Calculated properties

(12-32) Ga3NiHf2 surface (space group R-3m); r²SCAN; surface energy per unit area 1.81 J/m^2
AgZnInSe3 (space group C2221), start: r²SCAN, carriers: holes; G0W0@r²SCAN, with spin-orbit coupling where it matters, at 300 K; valence-band density of states mass from G₀W₀ 0.53 m₀
matsubaraite (Ti5Sr4Si4O22) (space group C2/m); r²SCANh; mean atomic volume 12.1 A^3/atom; vs experiment: volume = 12.09 Å³/atom (diffraction)
Cd5Te4S (space group Imm2); r²SCAN+rVV10; maximum directional lattice thermal conductivity at 300 K from the Boltzmann transport equation with r2SCAN 3.23 W/(m K)
half-Heusler SnPdTi (space group F-43m); strained cells' levels (r²SCAN, without spin-orbit coupling); hole deformation potential Ξ_h 0.8 eV
Ni6Sr3Si2P4 (space group Immm); r²SCAN; 300 K resistivity of 8-nm-wide square nanowires from r2SCAN, corrected for spin-orbit interaction where applicable 37.1 μΩ cm; Drude relaxation time at 300 K (r2SCAN, with any spin-orbit correction) 7.6 fs; phonon-limited resistivity at 77 K from the Ziman formula (r2SCAN, including any spin-orbit correction) 8.14 μΩ cm; r2SCAN plasma frequency 3.63 eV; (1/ρ)(dρ/dT) of the phonon-limited resistivity at 300 K in r2SCAN with any SOC correction 0.367 % per K; ratio of worst-direction to best-direction resistivity in r2SCAN, after any SOC correction 3.01
Sc3SnN2 (space group P63/mmc); Ziman's formula (on r²SCAN's electron-phonon coupling, with PBEsol's spin-orbit correction); temperature coefficient of the phonon-limited resistivity at 300 K 0.420 % per K
BiIn2Se (space group P2_1/c); r²SCAN+rVV10; modulus of rigidity 7 GPa; Young's modulus of elasticity 20 GPa
chalcopyrite GaAgS2, temperature: 300; Boltzmann equation in PBEsol; mean κ_L at 300 K (BTE, PBEsol) 1.33 W/(m K); smallest principal value of the PBEsol BTE lattice thermal conductivity tensor at 300 K 1.24 W/(m K); ratio of κ_ph in the most conductive direction to that in the least conductive (300 K, Boltzmann equation, PBEsol) 1.11; PBEsol-BTE average phonon linewidth normalized by frequency at 300 K 2.64 %; fraction of lattice thermal conductivity due to wave-like tunneling at 300 K from the Boltzmann transport equation with PBEsol 8.47 %; vs experiment: thermal conductivity = 0.015 W/(cm K), or 1.5 W/(m K) (chalcopyrite)
zircon-type ScVO4 (space group I41/amd); HSE; net magnetic moment μ 0.00 μ_B/atom
triclinic V2NiO6; Boltzmann equation in the hybrid HSE06 (remark: without scattering by spins); κ_L anisotropy (max/min) at 300 K from the HSE06 phonon BTE 1.70; phonon thermal conductivity κ_ph in the direction where it is lowest, from the Boltzmann equation with HSE06 at 300 K 3.25 W/(m K); orientation-averaged phonon thermal conductivity at 300 K calculated with the HSE06 hybrid functional 4.4 W/(m K)
(100) SnHg2GeAs4 surface (space group I-4); r²SCAN+rVV10; surface energy per unit area 0.64 J/m^2
ZrAs (space group Fm-3m); isotropic Eliashberg theory in r²SCAN; isotropic Eliashberg T_c (r2SCAN) 7.1 K
(011) BaAs2 surface (space group Pc); r²SCAN+rVV10 (remark: may be polar); surface energy per unit area 0.65 J/m^2
MnBa2S3 (space group Pnma), temperature: 300, mass of: S, mass: 127.6; Boltzmann equation in r²SCAN+rVV10, with S's mass set to 127.6 (remark: without scattering by spins); r2SCAN lattice thermal conductivity κ_lat in the b direction at 300 K from the Boltzmann transport equation with one element's mass altered 2.89 W/(m K); c-axis lattice thermal conductivity at 300 K from the Boltzmann transport equation in r2SCAN with the atomic mass of one element altered 1.46 W/(m K)
BaCu4As3 (space group P4/mmm); r²SCAN; computed band gap E_g 0.00 eV
NiZr2Ge2 (space group C2/m); r²SCAN with the coupling to phonons; linear specific heat coefficient γ_el (r2SCAN, incl. any SOC correction) 12.50 mJ/(mol K²)
W2AlSi3 (space group C2); r²SCAN; ΔH_f -0.27 eV/atom
ZrGeSb (space group P4/nmm); the Boltzmann equation for a metal (on r²SCAN's electron-phonon coupling, with PBEsol's spin-orbit correction); electron MFP at 300 K (r²SCAN, incl. SOC correction if any) 8.5 nm; intrinsic (phonon-limited) resistivity ρ at 300 K 24.55 μΩ cm; 300 K resistivity of 8-nm-wide square nanowires from r2SCAN, corrected for spin-orbit interaction where applicable 39.1 μΩ cm; Drude relaxation time at 300 K (r2SCAN, with any spin-orbit correction) 10.6 fs; ratio of worst-direction to best-direction resistivity in r2SCAN, after any SOC correction 4.32; r2SCAN electron-phonon resistivity at 300 K in the lowest-resistivity direction, including any SOC correction 18.26 μΩ cm
Sr6HfO8 (space group Fm-3m), gap: G0W0, wavelength: 193, thickness: 500; r²SCAN with independent particles and G0W0's gap; variation of the optical absorption onset with polarisation 0.00 eV; optical absorption coefficient α at 193 nm 18.86 per μm; theoretical maximum solar cell efficiency for a film 500 nm thick 0.0 %; ε_∞ (IPA) 3.13; Abbe number (ν_d) 47.1
Zr6CN2 (space group P-31m); r²SCAN (remark: the magnetic order is undecided); net magnetic moment μ 0.23 μ_B/atom
(101) AlGaZnTe4 surface (space group I-4); r²SCAN; surface energy per unit area 0.36 J/m^2
Ga3ZnMg3 (space group C2/m), gap: HSE06, wavelength: 365, period: 100, width: 30, height: 150; Meep, on PBEsol; wire-grid PER at 365 nm 28.4 dB; wire-grid transmission for the passed polarisation at 365 nm 80 %
HgLi2SiO4 (space group I-42m); ensemble Monte Carlo (on r²SCAN's valleys corrected by HSE06); 600 K electron velocity roll-off from the peak field E_p to 2E_p 29 %; maximum of the electron velocity–field curve at 600 K 1.662 10⁷ cm/s; electric field to reach 90% of the maximum electron drift velocity at 600 K 560 kV/cm; Monte Carlo electron mobility along the field at 600 K 32 cm²/(V s); electron peak-velocity field at 600 K 750 kV/cm; average energy per electron at 600 K in an electric field of 100 kV/cm 0.086 eV
CaSO4 (space group P6222); r²SCAN (remark: without LO-TO splitting); top zone-centre optical mode 1182 1/cm; vs experiment: CaSO4 (Cmcm): highest zone-centre phonon = 1160 cm⁻¹ (Raman)
MoN (space group P63/mmc); r²SCAN; K_0 372 GPa; vs experiment: MoN (P63mc): bulk modulus = 345 GPa (powder, synchrotron X-ray diffraction in a diamond anvil cell)
(001) PaK2F7 surface (space group C2/c); r²SCAN; surface energy per unit area 0.26 J/m^2
VMgO3 (space group Cmcm); r²SCAN+DMFT at 600 K with no U on the anions, paramagnetic, at long wavelengths; n(ω→0) from DMFT 1.898
ordered Mg0.75Zn0.25Se (space group P-43m); Boltzmann equation in r²SCAN+rVV10; ratio of coherence conductivity κ_c to total lattice thermal conductivity κ_L at 300 K (BTE with the r2SCAN functional) 1.02 %; max-to-min anisotropy ratio of the phonon thermal conductivity at 300 K from r²SCAN BTE calculations 1.00; lattice thermal conductivity along the least conductive direction at 300 K (BTE, r2SCAN) 15.57 W/(m K); mode-averaged phonon linewidth normalized by frequency at 300 K in r2SCAN with van der Waals corrections 0.7 %; orientation-averaged phonon thermal conductivity at 300 K from r²SCAN Boltzmann transport calculations 15.57 W/(m K)
(10-10) TaTl3O4 surface (space group P6_3); r²SCAN; ionization potential 5.68 eV
Pd6PaLi (space group P4/mmm); r²SCAN; mass per unit volume 11.39 g/cm^3; signed distance to the hull of all other phases (positive above) -58 meV atom⁻¹; cohesive energy per atom 4.71 eV/atom; DOS at the Fermi level 0.31 per eV per atom
trirutile Ta2ZnO6; HSE; ΔH_f -2.64 eV/atom